Simulation summary

Crystal & Symmetry & Case & Theory & Remark & Result & experiment \\
\hline
ordered MoS1.75Se0.25 & Cm & uniaxially strained by +0.5% along [010] & GFN1-xTB (tight binding) & doubtful: it relaxed to a cell whose proportions differ from the given one's by over 8% & calculated lowest direct bandgap 1.089 eV & - \\
WTaGeSi3 & P4mm & applied [100]–[001] shear of +2.25% & DFT-PBE & - & calculated Eg 0.00 eV & - \\
Nb5MoC3N3 & P3m1 & - & MS2 & - & electronic DOS in a window of about ±0.4 eV centered on the Fermi energy 0.424 states/eV per atom & - \\
Ga2Al3BN6 & P3m1 & - & DFT-PBE & - & me* 0.32 mₑ & - \\
cubic GaN & - & uniaxial ε_[111] = +3%, ε⊥ = 0 & DFT-PBE & - & mean NN distance 1.982 Å; minimum first-shell coordination distance d_min of Ga 1.982 Å; longest Ga bond length in the first coordination shell 2.012 Å & - \\
FeNi2O3 & P-3m1 & -0.8% equibiaxial strain in (10-10) & DFT-PBEsol & not the ground state & cell volume per atom 9.0 Å3/atom & - \\
LiAg2H6 & P321 & +3% equibiaxial strain in (10-10), other strain components zero & SevenNet-0 (machine-learned potential) & - & E(ε) − E(0) 5.563 meV/atom; mean biaxial stress (tension positive) 3.981 GPa & - \\
In3Ga3WO12 & R3 & -2% equibiaxial strain in (0001) & DFT-PBE & - & cell volume per atom 11.6 Å3/atom & - \\
monoclinic CsH2PO4 & P21/m & -0.75% equibiaxial strain in (001) & PET-MAD-S 1.6 (machine-learned potential) & - & cell volume per atom 14.4 Å3/atom & unstrained CsH2PO4 (P21/m): volume 14.67 Å³/atom (diffraction) \\
Pb2SbNbO6 & Pmm2 & - & rev-vdW-DF2 & - & unit-cell parameter a 3.967 Å; unit-cell parameter b 8.024 Å; c 5.113 Å; density ρ 7.398 g/cm3; mean NN distance 2.063 Å & - \\
Zn4S3O & Cm & +1.2% biaxial strain in the (010) plane & HSE06@PBE & - & calculated Eg 1.74 eV & - \\
Ta6GaPb & Pm-3 & - & PET-OMat-S (machine-learned potential) & - & lowest zone-centre optic mode frequency (negative when imaginary) 52.72 cm⁻¹ & - \\
HfSi2CGe2 & Imm2 & - & DFT-PBE & - & electronic DOS in a window of about ±0.2 eV centered on the Fermi energy 0.317 states/eV per atom & - \\
rock-salt LiH & - & -1% equibiaxial strain in (111) & HSE06@PBE & - & calculated lowest direct bandgap 3.958 eV & - \\
Cr2Ni3Zn & P4/mmm & - & vdW-DF2 & doubtful & magnetic moment per atom 0.08 μ_B/atom & - \\
CoPtNi6 & P4/mmm & - & MACE-MPA-0 (machine-learned potential) & - & elastic modulus C44 130.7 GPa; ν_VRH 0.304; longitudinal wave velocity of the polycrystalline aggregate 5.726 km/s; S-wave velocity of the polycrystalline material 3.040 km/s; Debye temperature from elastic wave velocities 446.6 K & - \\
Lu2MnAlO6 & P4/mmm & - & DFT (LDA) & - & enthalpy of formation -3.15 eV/atom & - \\
YBCO (YBa2Cu3O7) & - & - & DFT (r2SCAN) & doubtful & electronic DOS in a window of about ±0.4 eV centered on the Fermi energy 0.280 states/eV per atom & - \\
TaTi4C5 & R-3m & +3% uniaxial strain along [0001] & DFT (r2SCAN) & - & unit-cell parameter a 3.072 Å; c 38.85 Å; density ρ 6.785 g/cm3; mean NN distance 2.189 Å; minimum first-shell coordination distance d_min of Ti 2.173 Å; longest Ti bond length in the first coordination shell 2.212 Å & - \\
TiF3 & Pm-3m & - & PW91 & - & calculated Eg 0.00 eV & - \\
CoRh2O4 & Fd-3m & -2.25% biaxial strain in the (001) plane & DFT-PBE & doubtful & E(ε) − E(0) 9.242 meV/atom & - \\
WSe2 & P63/mmc & on the lattice of WS2 & revPBE+SOC & - & calculated Eg 0.56 eV & WSe2 (P63/mmc): band gap 1.2 eV (n-type) \\
YAl2N3 & P21/m & - & DFT (r2SCAN) & - & ⟨d⟩ from the Al site to its 6 NNs 2.137 Å & - \\
rock-salt LiCl & Fm-3m & +4.5% equibiaxial strain in (110) & DFT-PBEsol & - & E(ε) − E(0) 13.45 meV/atom; mean biaxial stress (tension positive) 2.935 GPa & - \\